Q: What does PET-OMat-S (machine-learned potential) give for Ba4 Ni1 Pt1 (space group C2/m)?
A: The lowest zone-center optical phonon frequency (negative if imaginary) is 36.74 cm⁻¹.

Q: What does HSE06+D3(BJ) give for TaSe5 (space group Cmcm) (at 1.5 GPa)?
A: The density of states within about 0.4 eV of the Fermi energy is 0.258 states/eV per atom.

Task: estimate the r2SCAN meta-GGA result for Gd1 La6 Se8 (space group Fm-3m) (-3.6% biaxial strain parallel to (001)).
Answer: density of states within about 0.4 eV of the Fermi energy 0.503 states/eV per atom, electron spin polarization in an energy window around EF -1.35 %, largest atomic spin magnetic moment 7.106 μB, E_strain 44.14 meV atom⁻¹ and avg. in-plane stress (+ = tension) -7.296 GPa

Task: estimate the DFT (PBEsol) result for Ba2LaRuO6 (space group R-3) (+1% uniaxial strain along [0001]).
Answer: largest atomic spin magnetic moment 1.500 μB, E_strain 0.442 meV atom⁻¹ and applied uniaxial stress (σ > 0 for tension) 0.965 GPa
When unstrained Ba2LaRuO6 (P-1) is measured, the ordered moment is 1.96 μB (powder, for Ru, neutron diffraction).

Q: What does r2SCAN+rVV10 give for γ-GeTe (space group Pnma)?
A: The calculated electronic band gap is 0.34 eV.
Experimentally, GeTe (amorphous) has an optical gap of 0.7 eV (298 K, Tauc extrapolation, optical absorption).

Task: estimate the PET-OMat-S (machine-learned potential) result for As2 B1 Ga2 P1 (space group Imm2) (+2% biaxial strain parallel to (001)).
Answer: V/N 19.5 Å^3/atom

Q: What does HISS give for Fe2 Ni1 Sn1 (space group P4/mmm) (fixed Ir2NiSn cell)?
A: The net magnetic moment μ is 1.60 μ_B/atom.

Q: What does PET-OMat-S (machine-learned potential) give for Mn1 Pd6 Ta1 (space group P4/mmm)?
A: The GH is 81.70 GPa, the Young's modulus E in the Hill approximation is 211.6 GPa, the C11 is 290.6 GPa, the C12 is 86.71 GPa, the C13 is 135.2 GPa and the C33 is 253.4 GPa.

Task: estimate the PET-OMat-S (machine-learned potential) result for Al1 Ti3 (space group Pm-3n).
Answer: polycrystalline longitudinal sound velocity 6.143 km s⁻¹, transverse wave speed cT in a polycrystalline solid 3.114 km s⁻¹ and elastic Debye temperature θD 405.9 K
Measurements on Al1 Ti3 (P63/mmc) find a Debye temperature of 495 K (polycrystal, calorimetric, specific heat).

Task: estimate the rMS-RPBEl result for P2 Sc3 Sn1 (space group P6_3/mmc).
Answer: V/N 21.2 Å^3/atom

Q: What does DFT (PBEsol) give for zircon LuVO4 (-3% biaxial strain parallel to (001))?
A: The V/N is 12.2 Å^3/atom.
As measured, unstrained LuVO4 (I41/amd) has a volume of 12.80 Å³/atom (298 K, diffraction).

Task: estimate the SevenNet-0 (machine-learned potential) result for Pb1 Te2 Zn1 (space group R-3m).
Answer: V/N 29.4 Å^3/atom

Q: What does PET-OMat-S (machine-learned potential) give for ordered Sr1.5Ca1.5Pb5 (space group C2)?
A: The E_form is -0.42 eV atom⁻¹.

Task: estimate the BEEF-vdW result for Magnéli phase Ti9O17 (-1% biaxial strain parallel to (010)).
Answer: calculated electronic band gap 0.00 eV

Q: What does r2SCAN+rVV10 give for S3 Sb4 (space group R-3m) (+1% biaxial strain parallel to (0001))?
A: The E_strain is 1.237 meV atom⁻¹ and the avg. in-plane stress (+ = tension) is 0.793 GPa.

Q: What does DFT-LDA give for Ag1 Co4 Ni3 (space group P3m1)?
A: The density of states within about 0.2 eV of the Fermi energy is 1.125 states/eV per atom, the electron spin polarization in an energy window around EF is -67.10 % and the largest atomic spin magnetic moment is 1.637 μB.

Q: What does DFT (PBEsol) give for SrPdIn (space group P-62m) (remark: doubtful)?
A: The density of states within about 0.2 eV of the Fermi energy is 0.534 states/eV per atom.

Q: What does PBEsol+D3 give for C22H14N2 (space group P2_1/c) (at 3 GPa)?
A: The V/N is 7.7 Å^3/atom.
In experiments on C22H14N2 (P21/c) at ambient pressure, the volume is 9.59 Å³/atom (293 K, diffraction).

Q: What does DFT-LDA give for Bi1 Ca2 K2 Sb1 (space group P4mm) (remark: doubtful)?
A: The electron band mass is 0.20 m₀.

Task: estimate the DFT-LDA result for BeHg3Te3S (space group R3m) (remark: doubtful: it includes the strain energy of another functional's geometry).
Answer: E_form -0.20 eV atom⁻¹

Task: estimate the r2SCAN meta-GGA result for Al6 As8 Ga1 Sc1 (space group P3m1).
Answer: electron band mass 2.32 m₀

Q: What does r2SCAN meta-GGA give for bcc Cr?
A: The density of states within about 0.2 eV of the Fermi energy is 0.620 states/eV per atom and the average Fermi velocity is 5.644 10⁵ m/s.

Q: What does TASK give for Al2 Se5 (space group C2/m)?
A: The electron band mass is 0.39 m₀.

Task: estimate the r2SCAN meta-GGA result for Mg2 O4 Si1 (space group P-3m1) (uniaxial [1-100] strain of -1.5%).
Answer: calculated lowest direct bandgap 5.681 eV
When unstrained Mg2 O4 Si1 (forsterite, Pnma) is measured, the band gap is 8.4 eV (single crystal).

Q: What does r2SCAN+D3(BJ) give for Se10 Sn3 Ta2 (space group P-3m1)?
A: The V/N is 24.6 Å^3/atom.

Task: estimate the DFT (PBEsol) result for La8 O1 Pd2 S3 Se2 (space group C2/m) (at 4.5 GPa).
Answer: V/N 23.6 Å^3/atom

Task: estimate the EAM (force field) result for Mo7 W5 (space group P2/m) ((001) in-plane biaxial strain of +2%, no out-of-plane cell relaxation).
Answer: E_strain 25.45 meV atom⁻¹ and avg. in-plane stress (+ = tension) 12.35 GPa

Task: estimate the HSE06+D3 result for O8 Ti1 W2 (space group P-3m1) (fixed ZrW2O8 cell).
Answer: calculated electronic band gap 3.82 eV

Task: estimate the r2SCAN0 result for C6 Fe1 P6 Pb2 (space group P-3).
Answer: calculated lowest direct bandgap 2.605 eV

Task: estimate the DFT (PBEsol) result for Co1 Ni1 (space group Pmma).
Answer: maximum first-shell Co–neighbour separation r_max 2.470 Å

Q: What does DFT-LDA give for Ca1 Cr1 Ge2 Ir1 (space group I-4m2)?
A: The M_orb for the most magnetic atomic species is 0.090 μB, the isotropic Poisson ratio (VRH) is 0.304, the polycrystalline longitudinal sound velocity is 4.761 km s⁻¹, the transverse wave speed cT in a polycrystalline solid is 2.525 km s⁻¹ and the elastic Debye temperature θD is 326.9 K.

Task: estimate the AM05 result for ordered Ta0.25Nb0.75Pt2 (space group Immm).
Answer: density of states within about 0.4 eV of the Fermi energy 0.465 states/eV per atom